Calculated properties

crystal  symmetry  case  measured  method  remark  result
BaSrHf2O6  P4/mmm  +2% uniaxial strain along [110], other dimensions held  -  PET-OMAD-S+D3(BJ) (machine-learned potential)  -  energy relative to the unstrained structure 5.084 meV per atom; longitudinal stress in uniaxial tension (+) or compression (−) 5.779 GPa
AlInCdO4  R3m  +1% uniaxial strain along [0001]  -  PBE  -  average transverse strain -0.366 %
SnZrBa2O6  P4/mmm  -  BaZr0.5Sn0.5O3 (alloy, Pm-3m): band gap 4.2 eV (UV-vis diffuse reflectance at room temperature)  HSE06@PBE  -  calculated direct band gap 5.428 eV
PbGe2SnTe5  P3m1  +3% biaxial strain in the (0001) plane, other dimensions held  -  rev-vdW-DF2  -  density of states N(E) averaged over approximately EF ± 0.2 eV 0.519 states/eV per atom; avg. in-plane stress (+ = tension) 2.307 GPa
β-tin Ge  I41/amd  -  Ge (cubic, Fd-3m): density 5.323 g/cm³ (298 K)  PBEsol  -  density ρ 6.576 g cm⁻³; mean NN distance 2.656 Å; lattice parameter a 5.125 Å; unit cell dimension c 2.793 Å; d_min(Ge–any atom) 2.656 Å
ZrHfO4  Cmmm  -  -  r2SCAN  without LO-TO splitting  ω_max(Γ) 796 cm⁻¹
Nb2MgO6  P-421m  +2.25% uniaxial strain along [110]  unstrained Nb2MgO6 (Pbcn): volume 11.31 Å³/atom (diffraction)  MACE-MPA-0 (machine-learned potential)  -  V/N 12.3 A^3/atom
PbCdO2  -  nanosheet, +2% biaxial strain in its plane  -  PBEsol  -  mean NN distance 2.239 Å; separation of the outermost nuclei along the surface normal 1.571 Å; minimum distance from Pb to its nearest neighbors 2.372 Å; distance from lead to the furthest atom in its first coordination sphere 2.372 Å
VLaO3  Pm-3m  -  VLaO3 (Pnma): optical gap 1.0 eV (indirect absorption edge, approximate)  PBEsol+U  -  calculated band-gap energy 0.00 eV
Zr2Te3  R-3  -  -  PBEsol  -  V/N 27.1 A^3/atom
double perovskite NbYBa2O6  -  -2% biaxial strain in the (111) plane  -  PET-OMAD-S (machine-learned potential)  -  energy relative to the unstrained structure 8.980 meV per atom; avg. in-plane stress (+ = tension) -4.874 GPa
SnBaS3  P63/mmc  -  -  PBEsol  doubtful: the gap is so narrow that the bands may be inverted  harmonic average of the effective mass of holes over crystal directions 0.557 m₀
ZrTiPb2O6  P4/mmm  -  -  PBEsol  -  harmonic average of the effective mass of holes over crystal directions 0.432 m₀
Bi2YScO6  P3m1  -  -  PBE  -  density ρ 7.575 g cm⁻³; mean NN distance 2.278 Å; lattice parameter a 3.695 Å; unit cell dimension c 12.01 Å; average distance from the Bi site to its 7 nearest neighbors 2.474 Å
Pt5CoFe4  P4/mmm  -  -  EAM (force field)  -  C44 89.79 GPa; VRH Poisson's ratio 0.375; longitudinal sound velocity vl (polycrystalline) 4.270 km/s; vt (polycrystal) 1.911 km/s; θD^el 274.0 K
NiFe2  P-3m1  -  -  r2SCAN  -  magnetization M 2.11 Bohr magnetons per atom
Mo2TiN3  P2/m  -  -  PET-OMAD-S (machine-learned potential)  -  G_Hill 74.90 GPa; isotropic Young's modulus in the Voigt–Reuss–Hill (VRH) scheme 207.2 GPa; VRH Poisson's ratio 0.383; longitudinal sound velocity vl (polycrystalline) 7.009 km/s; vt (polycrystal) 3.051 km/s; θD^el 481.1 K
PtSnS2Se2  Pm  +3% biaxial strain in the (001) plane  -  PBE+D3(BJ)  -  lattice parameter a 6.607 Å; length of lattice vector b 3.821 Å; unit cell dimension c 10.22 Å; density ρ 6.901 g cm⁻³; mean NN distance 2.570 Å; minimum distance from Pt to its nearest neighbors 2.465 Å
MoW2NbSe8  P-6m2  -  -  GFN1-xTB (tight binding)  doubtful: it relaxed to a cell whose proportions differ from the given one's by over 8%  incompressibility 52 GPa
Sr2IrO4  I4/mmm  on the lattice of Sr2HfO4  unstrained Sr2IrO4 (tetragonal layered perovskite, I41/acd): ordered moment 0.36 μB (single crystal, for Ir, single-crystal neutron scattering)  PBE  -  density of states N(E) averaged over approximately EF ± 0.2 eV 0.584 states/eV per atom; spin polarization near the Fermi level -25.35 %; maximum site-projected spin moment 0.535 μB
PtRh5B6  R32  -  -  PBEsol  -  formation energy per atom -0.36 eV atom⁻¹
CoO2  -  nanosheet  -  WC  -  workfunction 7.75 eV
Al7As4Sb3  R3m  -1.5% biaxial strain in the (0001) plane  -  PBE  -  V/N 25.7 A^3/atom
LaNbCoAu  Amm2  on the lattice of LaZrCoAu  -  PBEsol  -  density of states N(E) averaged over approximately EF ± 0.2 eV 1.161 states/eV per atom; mean Fermi velocity ⟨vF⟩ 2.453 10⁵ m/s